C2H7BaO8P (P21/c): calculated and measured properties

### Volume
| source | value | notes |
|---|---|---|
| r2SCAN+rVV10 | 10.18 Å³/atom | calculated |
| lab | 10.58 Å³/atom | 293 K, diffraction |